DFT results

cadmium selenide (CdSe) (No. 194) was studied in SCAN, where its ΔE relative to the WZ phase equals 144.2 meV atom⁻¹.
Ta<sub>3</sub>NbCN<sub>3</sub> (No. 8) was studied in DFT-r2SCAN, where its minimum first-shell distance around N equals 1.991 angstrom and its maximum distance from N to its first-shell neighbors equals 2.112 angstrom.
Ag<sub>2</sub>Co<sub>2</sub>Ge<sub>2</sub>O<sub>7</sub> (No. 40) was studied in DFT-r2SCAN, where its largest single-site spin moment (m<sub>max</sub>) equals 2.620 μ_B.
Within DFT-PBE, CsYCdSe<sub>3</sub> (No. 63) (under biaxial strain of -2% in the (010) plane) is found to have a maximum distance from Cd to its first-shell neighbors of 2.693 angstrom and an out-of-plane strain ε<sub>⊥</sub> for the (010) orientation of 1.223 %.
zirconium orthosilicate (ZrSiO<sub>4</sub>) (No. 113) was studied in DFT-r2SCAN (remark: doubtful: it includes the strain energy of another functional's geometry), where its E<sub>f</sub> equals -3.15 eV atom⁻¹. Experimentally, ZrSiO4 (phase not stated) has a formation enthalpy of -2022.1 kJ/mol (298 K).
Within DFT-PBEsol, Sc2Ti2O7 (C2/m) (+1.5% uniaxial strain along [100]) is found to have a length of lattice vector a of 6.438 angstrom, a cell parameter along the b axis of 8.796 angstrom, a c-axis lattice parameter of 5.144 angstrom, a mass density of 3.446 g/cm³, a ⟨d<sub>NN</sub>⟩ of 1.873 angstrom and a minimum first-shell distance around Sc of 2.050 angstrom.
Within DFT-PBEsol, Nb<sub>4</sub>AsP<sub>3</sub> (No. 5) is found to have a length of lattice vector a of 4.737 angstrom, a cell parameter along the b axis of 11.36 angstrom, a c-axis lattice parameter of 4.738 angstrom, a mass density of 7.029 g/cm³, a ⟨d<sub>NN</sub>⟩ of 2.525 angstrom and a β (conventional cell) of 90.40 °.
Sn<sub>2</sub>GePb (No. 156) was studied in PET-MAD-S 1.6 (machine-learned potential), where its K<sub>0</sub> equals 42 GPa.
Within DFT-PBE, LuFeCo<sub>4</sub>Al<sub>7</sub> (No. 44) is found to have an E<sub>f</sub> of -0.46 eV atom⁻¹.
CoPdNi (P-3m1) was studied in DFT-PBEsol, where its average volume per atom equals 12.0 Å³ per atom.
Within DFT-PBEsol, LuYAl2O6 (P4/mmm) is found to have an average volume per atom of 9.9 Å³ per atom.
double perovskite BYNO ([111] axis strained by -4.5%, remaining dimensions unchanged) was studied in DFT-PBE, where its computed E<sub>g</sub> (direct) equals 2.957 eV. In the lab, unstrained Ba2YNbO6 (Fm-3m) shows a band gap of 3.8 eV (powder, diffuse reflectance).